According to HSE06@PBE, an isolated sheet of SnHgSe2 (Cm) (number of layers: 4) has an EA of 4.73 eV.

At the PBEsol level, HfZr2WO8 (P-4m2) shows an E_form of -2.98 eV per atom.

At the r2SCAN+D3(BJ) level, a sheet of alpha-SnO (P4/nmm) (4 layers) shows an EA of 3.94 eV. Experiment gives SnO (P4/nmm) an electron affinity of 3.8 eV (printed film about 4 nm thick, UPS).

At the PBE level, a Cu-on-Pt substitution in LT-TiPtGe (1 in every 8 substituted) (remark: doubtful: the moment doesn't fit the electron count, so bands are partly filled on this k-mesh) shows a net spin magnetic moment per cell of 0.627 μB and a max. atomic spin moment ms of 0.070 μB.

According to LDA, B4N3P(010) (Cm) (thickness t = 5.4 Å) (remark: doubtful: it includes the strain energy of another functional's geometry) has a surface energy γ of -0.20 J m⁻².

At the r2SCAN+SOC level, the (100) surface of SnGe (Fmmm) (8.2 Å film) shows an electron work function of 4.28 eV.

At the PBE+D3 level, Au2S3(010) (Fdd2) (thickness t = 7.2 Å) shows a VBM depth below vacuum of 5.26 eV.

According to r2SCAN, L12 Cu3Au (Pm-3m) has a volume of 13.0 Å³/atom. In the lab, Cu3Au (Pm-3m) shows a volume of 13.08 Å³/atom (diffraction).

At the PBE level, a (110) slab of NiFe (thickness ≈ 10 Å, Al substituted for the outermost Fe) shows a net magnetic moment μ of 1.00 Bohr magnetons per atom.

At the PBEsol level, Mn3Sn (P63/mmc) shows a max. atomic spin moment ms of 1.652 μB. Experiment gives it an ordered moment of 3 μB (for Mn, by neutron diffraction).

According to PBEsol+D3(BJ), the neutral Se vacancy (next to 1 Al) in LiLu4AlSe8 (F-43m) (28-site supercell, all Δμ = 0 relative to the elemental phases) (remark: doubtful: it includes the strain energy of another functional's geometry) has an E_f of 3.94 eV.

At the PBEsol level, a Cu-on-Mg substitution (site 3 of 3) in Mg2ZnO3 (P-3m1) (1 in every 16 substituted) shows a substitution energy E_sub of 4.88 eV.

According to PET-MAD-S 1.6 (machine-learned potential), Ga5P2As2Sb(010) (Cm) (thickness t = 6.0 Å) has a surface energy γ of 0.72 J m⁻².

At the r2SCAN+D3(BJ) level, a neutral Se-on-Te antisite in Pt3TeSe5 (P3m1) (36-site supercell, all Δμ = 0 relative to the elemental phases) shows an E_f of -0.17 eV.

According to HSE06+D3(BJ), zinc-blende CuCl(110) (F-43m) (thickness t = 9.6 Å) has an EA of 3.77 eV.

According to PBE+D3(BJ), MoSeTe (Pmn21) has an E_form of -0.40 eV per atom.

At the PBE level, Si5GeSn4 (R3m) shows a DOS near EF (about ±0.4 eV) of 0.050 states/eV per atom, a G_Hill of 38.59 GPa, a VRH Young's modulus of 94.22 GPa, an elastic tensor component C11 of 112.5 GPa, an elastic tensor component C12 of 31.74 GPa and an elastic tensor component C13 of 23.93 GPa.

According to optB86b-vdW, an isolated sheet of α-TiCl3 (1-layer-thick film) has a net magnetic moment μ of 0.25 Bohr magnetons per atom.

According to PET-OMat-S (machine-learned potential), CdHgSe2 (P-4m2) has a volume of 30.4 Å³/atom.

According to LDA, the (11-20) surface of CdZnSe2 (P3m1) (6.1 Å film) has a VBM depth below vacuum of 6.02 eV.

According to HSE06@PBE, RbNaLi2O2(100) (Pmn21) (thickness t = 3.4 Å) has a VBM depth below vacuum of 4.07 eV.

According to MEAM (force field), the (001) surface of MnFe2Co2 (Immm) (6.1 Å film) has a surface energy γ of 2.26 J m⁻².

According to rev-vdW-DF2, an isolated sheet of WMo2S6 has a VBM depth below vacuum of 6.04 eV.

At the PBE level, VCoNiSi3(11-20) (R3m) (thickness t = 7.6 Å) shows an electron work function of 4.63 eV.

According to PBEsol, a N-on-S substitution in PdSeS (P212121) (12.5% N substitution) has a lattice parameter along the a axis of 5.606 Å, a b lattice parameter of 5.680 Å, a c-axis length of 7.053 Å, a mean dopant-site bond length (CN = 3) of 2.025 Å and a relative change in volume per atom of -6.761 %.

At the SevenNet-0 (machine-learned potential) level, CoNi3Ge2Si2 (Pm) shows a G_Hill of 35.11 GPa and a VRH Young's modulus of 97.55 GPa.

At the PBE+D3(BJ) level, a Sb-on-Te substitution in MoReS3Te (P3m1) (1 in every 4 substituted) shows a DOS near EF (about ±0.4 eV) of 0.277 states/eV per atom.

According to PBE+U, TiSnSi2O8 (Pm) has a volume of 9.9 Å³/atom.

According to PBEsol, a neutral Ti-on-Sr antisite in cubic SrTiO3 (Pm-3m) (40-atom supercell) has a computed maximum gap around the Fermi energy of 1.718 eV and a computed ε(lowest unoccupied) − ε(highest occupied) of 0.000 eV. In experiments on undoped SrTiO3 (perovskite, Pm-3m), the band gap is 3.3 eV.

According to PBE, Y2ScGaAlN5 (Cm) has a directionally averaged hole effective mass (harmonic mean) of 0.490 m₀.

According to PBE+D3(BJ), a P-on-S substitution (next to 3 Zr) in ZrTiS4 (P-3m1) (1 in every 16 substituted) (remark: doubtful) has a net spin magnetic moment per cell of 0.312 μB and a max. atomic spin moment ms of 0.055 μB.

At the PET-OMat-S (machine-learned potential) level, an Y-on-Sc substitution in ScAlO3 perovskite (Pnma) (1 in every 8 substituted) shows a substitution energy E_sub of -0.09 eV.